[PBEsol-1/2] thallium tin sulfide (Tl2SnS3) (C2/m), after r2SCAN+rVV10 structural relaxation: calculated band gap E_g = 1.74 eV; vs experimental value: band gap 1.44 eV (monoclinic)
[BEEF-vdW] L12 ScPt3 (Pm-3m): lattice parameter a = 4.028 angstrom; vs experimental value: a = 3.958 Å (ordered Cu3Au type)
[vdW-DF2] A15 V3Sn: atomic volume = 16.1 A^3/atom; vs experimental value: volume 15.39 Å³/atom (diffraction)
[r2SCAN with independent particles and HSE06's gap, where absorption reaches 1 per μm] Sr(NO3)2 (Pa-3), at the r²SCAN equilibrium geometry: calculated optical gap = 5.88 eV
[MS2] Na2Ti2As2O (I4/mmm): atomic volume = 17.8 A^3/atom
[HSE06] cubic SrTiO3 (Pm-3m): formation energy per atom = -3.27 eV atom⁻¹; vs experimental value: formation enthalpy -1672.4 kJ/mol, or -3.4666 eV/atom (298 K)
[HSE06] barium yttrium tantalum oxide (Ba2YTaO6) (Fm-3m): lattice parameter a = 8.443 angstrom; vs experimental value: a = 8.42 Å (laboratory powder X-ray diffraction)
[SCAN] YAH (YAlO3): lattice parameter a = 3.448 angstrom, unit-cell edge length c = 11.357 angstrom; vs experimental value: a = 3.678, c = 10.52 Å (hexagonal)
[PBE0] perovskite KZnF3 (Pm-3m): rigidity modulus μ of the isotropic aggregate = 37.6 GPa, isotropic Young's modulus = 97.1 GPa, ν (polycrystalline) = 0.293, elastic stiffness coefficient c11 = 132 GPa, elastic stiffness coefficient c12 = 51.3 GPa, elastic stiffness coefficient c13 = 51.3 GPa; vs experimental value: shear modulus 39.2 GPa (Voigt average of measured elastic constants), Poisson's ratio 0.289 (cubic perovskite, 295 K, Hill average of measured single-crystal elastic constants, ultrasonic pulse), C11 134.5 GPa, C12 52.7 GPa
[rVV10] Cs2AgBiBr6 double perovskite: rigidity modulus μ of the isotropic aggregate = 9.39 GPa, isotropic Young's modulus = 25.2 GPa, ν (polycrystalline) = 0.340, elastic stiffness coefficient c11 = 46.3 GPa, elastic stiffness coefficient c12 = 16.1 GPa, elastic stiffness coefficient c13 = 16.1 GPa; vs experimental value: Young's modulus 22.6 GPa, C11 44.52 GPa (single crystal, inelastic X-ray scattering), C12 17.63 GPa (single crystal, inelastic X-ray scattering)
[HSEsol] vulcanite CuTe: Debye characteristic temperature = 191 K
[RPBE] alpha-Nb2C (Pnma): lattice parameter a = 11.012 angstrom, length of lattice vector b = 3.115 angstrom, unit-cell edge length c = 5.012 angstrom
[revTPSS] Y-Au compound YAu3 (Pmmn): atomic volume = 19.2 A^3/atom
[PBEsol, harmonic, on the crystal relaxed again in that] anatase TiO2 (I41/amd) (remark: without LO-TO splitting): maximum zone-center phonon frequency (no LO-TO splitting) = 618 cm-1; vs experimental value: highest zone-centre phonon 639 cm⁻¹ (anatase, powder, Raman)
[QSGW with the vertex] zinc-blende AlP (F-43m), at the r²SCAN equilibrium geometry: calculated band gap E_g = 2.72 eV; vs experimental value: band gap 2.45 eV (300 K, indirect)
[rev-vdW-DF2] tetragonal CsPb2Br5 (I4/mcm): lattice parameter a = 8.491 angstrom, unit-cell edge length c = 14.956 angstrom; vs experimental value: a = 8.493, c = 15.179 Å (layered tetragonal, single crystal, 300 K, single-crystal XRD)